First-principles data

With r2SCAN+D4, we obtain for hexagonal Be (P6_3/mmc, hexagonal) a single-crystal elastic constant C33 of 406 GPa, a single-crystal elastic constant C44 of 176 GPa and a single-crystal elastic constant C66 of 153 GPa. In the lab, it shows a C33 of 336.4 GPa (single crystal, 298 K, adiabatic), a C44 of 163 GPa (hexagonal, single crystal, 298 K, adiabatic) and a C66 of 135.3 GPa (hexagonal). With revPBE+D3, we obtain for rock-salt VN a single-crystal elastic constant C33 of 713 GPa, a single-crystal elastic constant C44 of 128 GPa and a single-crystal elastic constant C66 of 128 GPa. Experimentally, VN (Fm-3m) has a C44 of 133 GPa (film, line-focus acoustic microscopy). With r2SCANh, we obtain for monoclinic Mn2Al3Si3O11(OH)3 (P2_1/m, monoclinic) a cell volume per atom of 9.0 A^3/atom. Experimentally, Mn2Al3Si3O11(OH)3 (P21/m) has a volume of 9.33 Å³/atom (diffraction). With DFT (r2SCAN), we obtain for CaV2O6 (C2/m) (on the r2SCAN+rVV10 structure) (remark: of the electrons alone, at long wavelengths) a refractive index (RI) of 1.98 and a birefringence of 0.243. Calculations on BaV2O5(SeO3) (Pnma) with PBE+U yield a cell volume per atom of 14.9 A^3/atom. Experimentally, it has a volume of 14.02 Å³/atom (296 K, diffraction). With vdW-DF2, we obtain for double perovskite Cs2NaFeCl6 (Fm-3m) a cell volume per atom of 29.4 A^3/atom. As measured, it has a volume of 27.64 Å³/atom (300 K, diffraction). With DFT (LDA), we obtain for ZnSe a TO phonon frequency at Γ of 218 1/cm. When it is measured, the zone-centre TO phonon is 210 cm⁻¹ (zincblende, 300 K). With r2SCAN+D4, we obtain for brannerite-type MgV2O6 (C2/m, monoclinic) a length of lattice vector a of 9.271 Å, a lattice constant b of 3.445 Å, a cell length c of 6.711 Å and a lattice angle β of 112.49 degrees. Experimentally, it has a = 9.28, b = 3.501, c = 6.731 Å (powder, X-ray diffraction, on the paper's own axes). Calculations on monoclinic NiPS3 (C2/m, monoclinic) with hybrid DFT (HSE06) yield a computed band gap of 3.05 eV. When it is measured, the band gap is 1.6 eV (monoclinic, approximate). Calculations on Mg3Al2Si3O12 (Ia-3d) with DFT (LDA) yield a single-crystal elastic constant C33 of 304 GPa, a single-crystal elastic constant C44 of 91.1 GPa and a single-crystal elastic constant C66 of 91.1 GPa. Measurements on it find a C44 of 91.6 GPa (pyrope, garnet, single crystal, 298 K). Calculations on CuSiO3·H2O dioptase with optB88-vdW yield a bulk modulus B0 of 92 GPa. Calculations on monoclinic BaSm2Ti4O12 (Pm, monoclinic) with r2SCAN0 yield a cell volume per atom of 12.0 A^3/atom. With r2SCAN+D3, we obtain for wurtzite BeO a single-crystal elastic constant C33 of 512 GPa, a single-crystal elastic constant C44 of 150 GPa and a single-crystal elastic constant C66 of 171 GPa. Experiment gives it a C33 of 492 GPa (bromellite), a C44 of 147.7 GPa (single crystal, 300 K) and a C66 of 152 GPa (single crystal). Calculations on tetragonal Ni2B (I4/mcm, tetragonal) with r2SCAN+rVV10 yield an E_form of -0.30 eV/atom. Experiment gives it a formation enthalpy of -63.8 kJ/mol (tetragonal, 298 K). With RPBE, we obtain for pyrochlore Y2Ti2O7 (Fd-3m) a bulk modulus B0 of 173 GPa. In experiments on it, the bulk modulus is 204 GPa (high-pressure X-ray diffraction). With LAK, we obtain for cubic SiI4 (Pa-3, cubic) a cell volume per atom of 44.5 A^3/atom. In experiments on it, the volume is 42.98 Å³/atom (diffraction).